We ran LDA on face-centered cubic Tc and found that its volume is 13.9 Å3/atom. Measurements on Tc (P63/mmc) find a volume of 14.30 Å³/atom (diffraction).
When MgCdS2 (space group P-4m2) is calculated with PET-OMAD-S (machine-learned potential), the volume is 23.6 Å3/atom.
When LiI (space group Fm-3m) (-1.5% biaxial strain in the (001) plane) is calculated with PBE+D3, the volume is 25.9 Å3/atom. Measurements on unstrained LiI (Fm-3m) find a volume of 27.00 Å³/atom (diffraction).
We ran PBEsol on LiF (space group Fm-3m) (at 1.5 GPa) and found that its volume is 7.9 Å3/atom. Measurements on LiF (Fm-3m) at ambient pressure find a volume of 8.17 Å³/atom (diffraction).
When TaTiC<sub>2</sub> (space group No. 123) is calculated with PET-OMAD-S (machine-learned potential), the volume is 10.4 Å3/atom.
When hcp Y is calculated with SevenNet-0 (machine-learned potential), the volume is 32.5 Å3/atom. In experiments on Y (P63/mmc), the volume is 33.01 Å³/atom (diffraction).
When ScAgS<sub>2</sub> (space group No. 166) is calculated with MACE-MPA-0 (machine-learned potential), the volume is 19.7 Å3/atom.
When rutile SnO<sub>2</sub> (+1.5% biaxial strain in the (001) plane) is calculated with PBEsol, the volume is 12.5 Å3/atom. Experiment gives unstrained SnO2 (P42/mnm) a volume of 11.91 Å³/atom (diffraction).